DFT results

Task: estimate the r²SCAN result for GaB₂P₃ (Cm, No. 8).
Answer: lattice constant a 17.83 Å, lattice constant b 3.388 Å and lattice constant c 5.705 Å

Task: estimate the r²SCAN result for an Y atom occupying a Bi lattice site (6-fold site) in pilsenite (Bi₄Te₃) (on 1 of 16 sublattice sites).
Answer: lattice constant a 4.460 Å, lattice constant c 44.02 Å, mean distance from the doped site to its 6 nearest neighbours 3.112 Å and change in volume per atom 0.450 %

Q: What does GGA-PBEsol give for Sc4CoNi3 (P4/mmm)?
A: The lattice constant a is 3.108 Å, the lattice constant c is 12.48 Å, the density is 5.716 g/cm³, the mean distance to the nearest neighbour is 2.689 Å and the shortest distance between two atoms is 2.675 Å.

Q: What does r²SCAN give for TaV3Ga2C2 (P3m1)?
A: The lattice constant a is 2.978 Å and the lattice constant c is 12.96 Å.

Q: What does r²SCAN give for YIrZn (Cmcm, No. 63)?
A: The lattice constant a is 4.126 Å, the lattice constant b is 9.894 Å and the lattice constant c is 5.540 Å.

Q: What does r²SCAN give for Pt substituting for Cr in K2LiCrF6 (Fm-3m) (1 in 4)?
A: The lattice constant a is 7.989 Å, the mean distance from the doped site to its 6 nearest neighbours is 2.059 Å and the change in volume per atom is 2.408 %.

Task: estimate the r²SCAN result for Ti substituting for Sc in ScPtGa (Pnma) (1 in 8).
Answer: lattice constant a 6.245 Å, lattice constant b 4.336 Å, lattice constant c 7.521 Å, mean distance from the doped site to its 14 nearest neighbours 2.955 Å and change in volume per atom -1.798 %

Task: estimate the r²SCAN result for a W atom occupying a Ti lattice site in Zr₅Ti₂N₇ (R3̄m, No. 166) (W doping level: 25%).
Answer: lattice constant a 3.188 Å, lattice constant c 54.22 Å, mean distance from the doped site to its 6 nearest neighbours 2.189 Å and change in volume per atom 0.204 %

Task: estimate the HSE result for SrCuSF (P4/nmm).
Answer: lattice constant a 3.957 Å, lattice constant c 8.691 Å, density 4.934 g/cm³, mean distance to the nearest neighbour 2.444 Å and shortest distance between two atoms 2.428 Å
As measured, it has a = 3.957, c = 8.66 Å (diffraction).

Q: What does r²SCAN give for LiCu₃MnSe₄ (P4̄3m, No. 215)?
A: The lattice constant a is 5.674 Å.

Task: estimate the r²SCAN result for a Ni atom occupying a Pd lattice site in ScPdAuCu (I4̄m2, No. 119) (on 1 of 8 sublattice sites).
Answer: lattice constant a 3.957 Å, lattice constant c 7.972 Å, mean distance from the doped site to its 12 nearest neighbours 2.770 Å and change in volume per atom -0.804 %

Task: estimate the r2SCAN+D3(BJ) result for a Lu atom occupying a Hf lattice site in HfZr₂S₄Se₂ (P3m1, No. 156) (on 1 of 4 sublattice sites).
Answer: lattice constant a 3.714 Å, lattice constant c 17.71 Å, mean distance from the doped site to its 6 nearest neighbours 2.684 Å and change in volume per atom -0.237 %